DFT results

Formula; Space group; Case; Functional; Remark; Result; measured
Fe7Co2Al3; C2/m; -; EAM (force field); -; bulk modulus 143 GPa; -
SrCoPdO6; P-31m; -2% uniaxial strain along [0001]; r²SCAN; -; "lattice constant a 5.022 Å; lattice constant c 10.65 Å; density 4.982 g/cm³; mean distance to the nearest neighbour 1.959 Å; shortest distance from Co to its first shell of neighbours 1.846 Å; longest distance from Co to its first shell of neighbours 1.846 Å"; -
Mg1 Se3 Si1 Te1 Tl2; Cm; -; PET-OMat-S (machine-learned potential); -; volume 30.1 Å³ per atom; -
Hg2Mg5S4Se3; R3m; +1.5% biaxial strain in the (11-20) plane; PBEsol; doubtful: the gap is so narrow that the bands may be inverted; electron effective mass 0.10 electron masses; -
magnetite (iron(II,III) oxide); Fd-3m; -1% axial strain in the [110] direction; MACE-MPA-0 (machine-learned potential); -; "energy relative to the unstrained cell -5.431 meV/atom; uniaxial stress, positive in tension -0.242 GPa"; -
PtS2; P63mc; -; rev-vdW-DF2; -; electron effective mass 0.29 electron masses; -
Cr1 N1 Ti1; P4/nmm; -; HSE06; -; "density of states within about 0.2 eV of the Fermi level 0.387 states/eV per atom; shear modulus (Hill average) 179.8 GPa; Young's modulus (Hill average) 447.8 GPa; elastic constant C11 561.7 GPa; elastic constant C12 159.9 GPa; elastic constant C13 171.6 GPa"; -
scheelite zirconium germanate; -; -; SevenNet-l3i5 (machine-learned potential); -; volume 10.8 Å³ per atom; volume = 10.41 Å³/atom (diffraction)